[GGA-PBEsol] BiSb₃Te₆, atomically thin sheet: theoretical largest gap near E_F = 0.332 eV, theoretical occupied-unoccupied gap = 0.332 eV
[GGA-PBEsol] Al2ScGaN4 (space group Cm): bulk modulus K = 233 GPa
[r2SCAN+D4] Al (aluminum), slab cut parallel to the (111) plane, around 12 Å in thickness: work function = 4.12 eV
[r2SCAN meta-GGA] Pd₃PtGe₂Si₂ (space group Pm) (remark: doubtful: it includes the strain energy of another functional's geometry): formation energy per atom = -0.49 eV/atom
[GGA-PBEsol] ordered Si₀.₅Sn₀.₅(101̄1) (space group R3̄m), 10.7-Å-thick slab passivated with hydrogen: theoretical band gap E_g = 0.00 eV
[r2SCAN+D3(BJ)] Ba2N (space group R-3m), (10-11) surface, 16.8 Å film (remark: doubtful: it includes the strain energy of another functional's geometry): surface energy per unit area = 0.35 J m-2
[PW91] ordered Ta₀.₅Nb₀.₅P₂(010) (space group Cm), 9.7 Å thick film: work function = 4.26 eV
[GGA-PBEsol] L10 NiFe(110), 14.0 Å thick film: surface energy per unit area = 2.81 J m-2
[r2SCAN+rVV10] C49 titanium disilicide(001) (space group Cmcm), 3.6 Å thick film: work function = 4.44 eV [expt.: TiSi2 (Fddd): work function 4.53 eV (photoemission in ultrahigh vacuum)]
[r2SCAN meta-GGA] InGaAl₂N₄(100) (space group I4̄), 6.8 Å thick film: theoretical lowest direct band-gap energy E_dir = 0.692 eV
[DFT-LDA] TaNi₃(100) (space group Pmmn), 6.4 Å thick film: average DOS within approximately ±0.2 eV of the Fermi level = 0.460 states/eV per atom
[r2SCAN meta-GGA] Sn₃N₄ (tin(IV) nitride) (space group I4₁/amd), cerium substituting for tin (Ce_Sn) (6-fold site), substituted fraction x = 1/12: a-axis length = 6.453 Å, cell length c = 9.108 Å, ⟨d_NN⟩ (dopant site, 6-fold coordination) = 2.320 Å, ΔV/V (per-atom volumes) = 2.520 %
[rev-vdW-DF2] TiSnS₃Te (space group P3m1), (0001) biaxial strain ε_∥ = -0.5%, ordered-cell indexing: average DOS within approximately ±0.4 eV of the Fermi level = 0.222 states/eV per atom
[PET-OMat-S (machine-learned potential)] CoNiSi₄ (space group P4/mmm), neutral cobalt-on-nickel antisite defect (Co_Ni), 24-atom supercell, elemental reference states: energy of formation = -0.19 eV
[DFT-LDA] Ta₃Al₅ (space group P4/mmm), neutral aluminum vacancy (V_Al) (next to 8 Al and 4 Ta), supercell of 32 atoms, under tantalum-rich conditions (remark: doubtful: it includes the strain energy of another functional's geometry): energy of formation = 1.28 eV
[GGA-PBE] Hf₃Mo₂WN₆ (space group P3): average DOS within approximately ±0.4 eV of the Fermi level = 0.178 states/eV per atom, ΔH_mix relative to HfWN₂ (P6̄) and HfMoN₂ (P6̄) = -7.771 meV atom⁻¹
[DFT-LDA] NbVN₂ (space group P6̄): average DOS within approximately ±0.4 eV of the Fermi level = 0.246 states/eV per atom
[GGA-PBE] YbScSi₂ (space group Amm2), (100) biaxial strain ε_∥ = +0.75%, ordered-cell indexing (remark: doubtful): a-axis length = 3.734 Å
[r2SCAN meta-GGA] CaC₂ (calcium acetylide) (space group I4/mmm), (001) surface, 12.7 Å thick film: VBM depth below vacuum = 6.31 eV
[GGA-PBE] Na₄ZrCO₆ (space group C2): smallest interatomic separation = 1.287 Å
[PBE+D3(BJ)] TaSTe (space group R3m), atomically thin sheet, 2-layer slab (remark: doubtful): work function = 4.80 eV
[GGA-PBEsol] Li₄C₂PN₃ (space group Amm2) (remark: doubtful): directionally averaged hole effective mass (harmonic mean) = 0.654 m_0
[GGA-PBE] AgIn, slab cut parallel to the (100) plane, thickness ≈ 7 Å, indices referred to the ordered cell: work function = 4.14 eV
[GGA-PBEsol] CaNi₂Ge₂ (space group I4/mmm): average DOS within approximately ±0.2 eV of the Fermi level = 0.612 states/eV per atom
[r2SCAN meta-GGA] SnGeSeTe (space group R3m): theoretical largest gap near E_F = 0.530 eV, theoretical occupied-unoccupied gap = 0.530 eV
[r2SCAN meta-GGA] Ni3In2Bi2 (space group C2/m), (001) surface, 10.2 Å film: average nearest-neighbour interatomic distance = 2.587 Å, slab thickness d between the centres of the outermost atoms = 8.062 Å, smallest interatomic separation = 2.556 Å
[MACE-MPA-0+D3(BJ) (machine-learned potential)] Y2Sc2InN5 (space group R-3m): formation energy per atom = -1.53 eV/atom
[GGA-PBE] Ru₂Ni (space group P3̄m1), silver substituting for nickel (Ag_Ni), Ag doping level: 11.1%: average DOS within approximately ±0.4 eV of the Fermi level = 1.280 states/eV per atom
[LAK] In₂GaAl₂P₅(112̄0) (space group R3m), 4.0 Å thick film (remark: doubtful: it includes the strain energy of another functional's geometry): surface energy per unit area = 0.66 J m-2
[GGA-PBE] ordered SnTe₀.₇₅S₀.₂₅ (space group Pm3̄m): theoretical band gap E_g = 0.00 eV
[GGA-PBEsol] In₄NAs₂Sb (space group Pmm2): formation energy per atom = 0.05 eV/atom
[GGA-PBEsol] HgIn2S4 (space group I41/amd), Si substituting for In, 1 in 8: a-axis length = 7.651 Å, cell length c = 10.76 Å, ⟨d_NN⟩ (dopant site, 6-fold coordination) = 2.387 Å, ΔV/V (per-atom volumes) = -2.010 %